DFT results

In$_{4}$PTe$_{3}$ (space group Pm$\bar{3}$m)
functional: r2SCAN meta-GGA
formation enthalpy: -0.2 eV/atom

AlNaCs2Cl6 (space group Fm-3m)
functional: DFT-LDA
computed lowest direct bandgap: 3.823 eV

CsRbMg2As2 (space group P4mm)
functional: DFT (PBEsol)
remark: without LO-TO splitting
top zone-centre optical mode: 285 cm⁻¹

BaV$_{2}$PdO$_{8}$ (space group P$\bar{3}$), -1% biaxial strain in the (11-20) plane
functional: DFT (PBEsol)
lowest optical-branch frequency at the BZ center (negative for an imaginary mode): 74.12 cm⁻¹
direction-averaged optical dielectric constant: 5.752
directionally averaged long-wavelength refractive index: 2.398

Hg2GeTe4 (space group I-4), +2.25% shear strain between [001] and [100]
functional: DFT-LDA
remark: doubtful: the gap is so narrow that the bands may be crossed or inverted
computed lowest direct bandgap: 0.049 eV
experiment: unstrained Hg2GeTe4 (I-4): band gap 0.4 eV (polycrystal, Goldsmid-Sharp estimate from the measured Seebeck maximum)

Ni$_{2}$TaPO$_{7}$ (space group Cm)
functional: PBEsol+U
remark: not the ground state
highest spin magnetic moment among all atomic sites: 1.800 Bohr magnetons

SeS (space group P1), -1.5% biaxial strain in the (010) plane
functional: rVV10
remark: doubtful: it relaxed to a cell whose proportions differ from the given one's by over 8%; without LO-TO splitting
top zone-centre optical mode: 400 cm⁻¹

AgAlSe$_{2}$ (space group P3m1)
functional: HSE06 hybrid DFT
computed lowest direct bandgap: 2.005 eV
experiment: AgAlSe2 (I-42d): band gap 2.55 eV

CaAg$_{2}$GeSi (space group I4mm)
functional: DFT-LDA
near-Fermi-level density of states (DOS, window half-width ≈ 0.2 eV): 0.267 states/eV per atom

Hf4RuAlC2 (space group P-6m2)
functional: DFT (PBEsol)
atomic volume: 16 A^3/atom

TiNbGa$_{6}$ (space group P4/mmm)
functional: WC
formation enthalpy: -0.4 eV/atom

Mg$_{3}$Zn$_{3}$Te$_{5}$Se (space group Cm)
functional: HSE06 hybrid DFT
computed energy band gap: 2.0 eV

NaTaF$_{6}$ (space group P4$_{2}$/mcm)
functional: mBEEF
directional harmonic mean hole mass ⟨1/m$_{h}$*⟩⁻¹: 4.736 m_0

HgPbO$_{3}$ (space group R3c)
functional: DFT-LDA
bulk modulus K: 135 GPa

CoPdSi (space group F$\bar{4}$3m)
functional: HSE06 hybrid DFT
computed energy band gap: 0.0 eV

RaNaSF (space group P4/nmm)
functional: DFT (PBEsol)
ε(0): 12

Zn$_{4}$S$_{3}$Se (space group P$\bar{4}$m2), at 16 GPa
functional: CHGNet 0.3.0 (machine-learned potential)
lowest optical-branch frequency at the BZ center (negative for an imaginary mode): 60.01 cm⁻¹

LaAgF4 (space group P4/mmm)
functional: DFT (PBEsol)
remark: without LO-TO splitting
top zone-centre optical mode: 373 cm⁻¹

PtPbBiO$_{6}$ (space group P312)
functional: HSE06 hybrid DFT
atomic volume: 14 A^3/atom

Ta$_{3}$NbAs$_{4}$O$_{4}$ (space group P1)
functional: HSE06 hybrid DFT
atomic volume: 15 A^3/atom

TiAgZnCd (space group P4mm)
functional: r2SCAN meta-GGA
formation enthalpy: -0.1 eV/atom

RuCu (space group I4$_{1}$/amd)
functional: PET-OMat-S (machine-learned potential)
formation enthalpy: 0.2 eV/atom

Y$_{3}$Ru$_{2}$Au (space group P4/mmm)
functional: PET-OMAD-S (machine-learned potential)
remark: without LO-TO splitting
top zone-centre optical mode: 212 cm⁻¹

GaAl$_{2}$As$_{3}$ (space group Pmn2$_{1}$)
functional: DFT (PBEsol)
polycrystalline P-wave velocity: 5.451 km/s
polycrystalline transverse sound velocity: 3.104 km/s
Debye temperature from elastic constants: 362.3 K

ZrMo$_{2}$O$_{8}$ (space group Pmn2$_{1}$), +2% uniaxial strain along [001]
functional: DFT (PBEsol)
atomic volume: 18 A^3/atom
experiment: unstrained ZrMo2O8 (Pmn21): volume 17.87 Å³/atom (diffraction)

SrGeN$_{2}$O$_{8}$ (space group C2/m)
functional: HSE06 hybrid DFT
electron effective mass: 0.72 m_0

Hf2WAl3 (space group R-3m)
functional: SG4
lowest optical-branch frequency at the BZ center (negative for an imaginary mode): 99.79 cm⁻¹

ZrPtGa (space group P6$_{3}$/mmc), -0.75% uniaxial strain along [11-20]
functional: DFT (PBEsol)
lowest optical-branch frequency at the BZ center (negative for an imaginary mode): 56.64 cm⁻¹

RbK2ReO4 (space group I-4)
functional: SevenNet-0 (machine-learned potential)
remark: without LO-TO splitting
top zone-centre optical mode: 756 cm⁻¹

Au$_{6}$LiAg (space group Cmmm)
functional: HSE06 hybrid DFT
formation enthalpy: -0.2 eV/atom

In$_{2}$BiSbS$_{2}$ (space group Cm)
functional: vdW-DF3-opt1
computed lowest direct bandgap: 0.644 eV

YAuLi (space group Cm)
functional: OFR2
atomic volume: 20 A^3/atom